Computed values

| Crystal | Symmetry | Case | Theory | Remark | Result | experiment |
|---|---|---|---|---|---|---|
| tetragonal CaMgAsH | P4/nmm | - | LDA+SOC | - | CBM effective mass 0.37 m0 | - |
| Mg3ZnS3Te | R3m | - | TASK | - | CBM effective mass 0.34 m0 | - |
| CdSbP | C2 | +0.5% uniaxial strain along [100] | r2SCAN | - | lowest q = 0 optical phonon frequency ν_opt (minus sign if imaginary) 49.14 1/cm | - |
| triclinic CdGaAlSSe₃ | P1 | (001) plane strained biaxially by +1% | PBEsol | - | mean atomic volume 24.7 Å3/atom | - |
| monoclinic TlLiCd₃O₄ (thallium lithium cadmium oxide) | Cm | - | HSE06 | - | calculated bandgap energy 2.26 eV | - |
| rhombohedral ZnHg₃SeTe₃ | R3m | - | r2SCAN | doubtful: the gap is so narrow that the bands may be crossed or inverted | calculated smallest direct gap 0.093 eV | - |
| tetragonal SrZrRh₂ intermetallic | P4/mmm | - | MS0 | - | enthalpy of formation -0.54 eV atom⁻¹ | - |
| rhombohedral Cd₂Zn₃O₅ (cadmium zinc oxide) | R3m | - | HSEsol | - | mean atomic volume 13.1 Å3/atom | - |
| NbRuCu2 | P4/mmm | - | HSE06 | - | mean atomic volume 13.7 Å3/atom | - |
| trigonal CoCu₂In₂ intermetallic | P3m1 | at p = 16 GPa | r2SCAN | doubtful; without LO-TO splitting | top zone-centre optical mode 259 1/cm | - |
| orthorhombic Ga₄P₂AsSb | Pmm2 | - | LDA | - | mean atomic volume 22.2 Å3/atom | - |
| monoclinic GaScIn₂N₄ (gallium scandium indium nitride) | Cm | (100) plane strained biaxially by -2% | MACE-MPA-0 (machine-learned potential) | without LO-TO splitting | top zone-centre optical mode 570 1/cm | - |
| rhombohedral Cs₂AgCl (cesium silver chloride) | R3m | - | HSE06 | - | mean atomic volume 50.2 Å3/atom | - |
| rhombohedral Ba₂YSbO₆ | R3̄ | - | r2SCAN | doubtful | hole eff. mass (directional harmonic avg.) 1.382 m0 | - |
| orthorhombic NaTlSeTe | I2₁2₁2₁ | - | MN12-SX | - | calculated bandgap energy 1.37 eV | - |
| tetragonal AuCu₂VSe₄ (gold copper vanadium selenide) | P4̄2m | - | BLYP | - | enthalpy of formation -0.40 eV atom⁻¹ | - |
| rhombohedral RbBiTe₂ (rubidium bismuth telluride) | R3̄m | - | B1WC | - | calculated bandgap energy 1.69 eV | - |
| rhombohedral TaNb₅C₃ (tantalum niobium carbide) | R3 | - | WC | - | DOS within ~0.2 eV of E_F 0.391 states/eV per atom | - |
| SrGeF6 | Fm-3m | -2.4% biaxial strain in the (111) plane | r2SCAN | - | strain energy 2.315 meV per atom; half-trace of the in-plane stress tensor (compression negative) -0.827 GPa | - |
| L12 TiAl₃ | Pm3̄m | - | PBEsol | without LO-TO splitting | top zone-centre optical mode 353 1/cm | - |
| tetragonal LaAgOSe | P4/nmm | under uniaxial strain of -1% in the [001] direction | PBEsol+D3 | - | mean atomic volume 18.6 Å3/atom | - |
| rhombohedral KTaO₃ (potassium tantalum oxide) | R3̄ | - | PBEsol | - | enthalpy of formation -2.70 eV atom⁻¹ | KTaO3 (perovskite, Pm-3m): formation enthalpy -1408 kJ/mol (powder, calorimetry) |
| orthorhombic La₃GaO₆ (lanthanum gallium oxide) | Cmc2₁ | at p = 12 GPa | CHGNet 0.3.0+D3(BJ) (machine-learned potential) | - | mean atomic volume 14.4 Å3/atom | - |
| TaV3Mo4 | Pmmm | - | LDA | - | enthalpy of formation -0.12 eV atom⁻¹ | - |